| formula | space group | case | method | result | experimental value |
|---|---|---|---|---|---|
| L12 Ir3Ti | Pm-3m | - | r2SCAN meta-GGA | cell parameter a 3.851 Å; density 18.16 g cm⁻³; average nearest-neighbor distance 2.723 Å; average nearest-neighbor distance around Ti (CN = 12) 2.723 Å | a = 3.85 Å (AuCu3 type) |
| tetragonal ordered Sn0.125Ge0.875 | P-4m2 | - | r2SCAN meta-GGA | cell parameter a 4.093 Å; unit-cell parameter c 11.61 Å; density 5.357 g cm⁻³; average nearest-neighbor distance 2.493 Å | - |
| GaAl3SbAs3 | P3m1 | - | r2SCAN meta-GGA | cell parameter a 4.088 Å; unit-cell parameter c 13.51 Å; density 4.224 g cm⁻³; average nearest-neighbor distance 2.487 Å | - |
| orthorhombic Al2GaAs3 | Imm2 | at 2 gigapascals | r2SCAN meta-GGA | cell parameter a 3.980 Å; cell length b 11.94 Å; unit-cell parameter c 5.624 Å; density 4.331 g cm⁻³; average nearest-neighbor distance 2.436 Å; min. Al–1NN distance 2.435 Å | - |
| ZrAuAl | P63/mmc | +3% uniaxial strain along [11-20] | r2SCAN meta-GGA | cell parameter a 4.485 Å; unit-cell parameter c 6.287 Å; density 9.452 g cm⁻³; average nearest-neighbor distance 2.724 Å; min. Au–1NN distance 2.580 Å; longest Au–X distance (X = first-shell neighbor) 2.616 Å | - |
| triclinic YO2 | P-1 | - | r2SCAN meta-GGA | cell parameter a 3.720 Å; cell length b 5.618 Å; unit-cell parameter c 6.522 Å; density 4.987 g cm⁻³; average nearest-neighbor distance 2.032 Å | - |
| rhombohedral Cu3Mg2As | R-3m | - | r2SCAN meta-GGA | cell parameter a 5.026 Å; unit-cell parameter c 12.17 Å; density 5.877 g cm⁻³; average nearest-neighbor distance 2.638 Å | - |
| orthorhombic ScLuTe2BrCl | Pmm2 | -3% equibiaxial strain in (001) | HSE06+D3 | cell parameter a 3.889 Å; cell length b 5.727 Å; unit-cell parameter c 8.212 Å; density 5.360 g cm⁻³; average nearest-neighbor distance 2.708 Å; min. Lu–1NN distance 2.736 Å | - |
| rhombohedral zirconium nitride bromide (ZrNBr) | R-3m | - | r²SCAN+D3(BJ) | cell parameter a 3.640 Å; unit-cell parameter c 29.33 Å; density 5.482 g cm⁻³; average nearest-neighbor distance 2.392 Å | a = 3.64, c = 29.27 Å (single crystal, single-crystal X-ray diffraction) |
| tetragonal Rh2RuTa | P4/mmm | - | DFT (PBEsol) | cell parameter a 3.834 Å; unit-cell parameter c 3.874 Å; density 14.22 g cm⁻³; average nearest-neighbor distance 2.711 Å | - |
| PbTe | P63/mmc | -2.4% biaxial strain in the (11-20) plane | r2SCAN meta-GGA | cell parameter a 4.494 Å; unit-cell parameter c 7.739 Å; density 8.016 g cm⁻³; average nearest-neighbor distance 3.255 Å; min. Pb–1NN distance 3.255 Å; longest Pb–X distance (X = first-shell neighbor) 3.269 Å | unstrained PbTe (altaite, Fm-3m): density 8.16 g/cm³ (293 K) |
| monoclinic GaInSSe2 | Cc | -0.5% equibiaxial strain in (010) | r2SCAN meta-GGA | cell parameter a 6.874 Å; cell length b 11.87 Å; unit-cell parameter c 6.857 Å; density 4.725 g cm⁻³; average nearest-neighbor distance 2.344 Å; min. Ga–1NN distance 2.210 Å | - |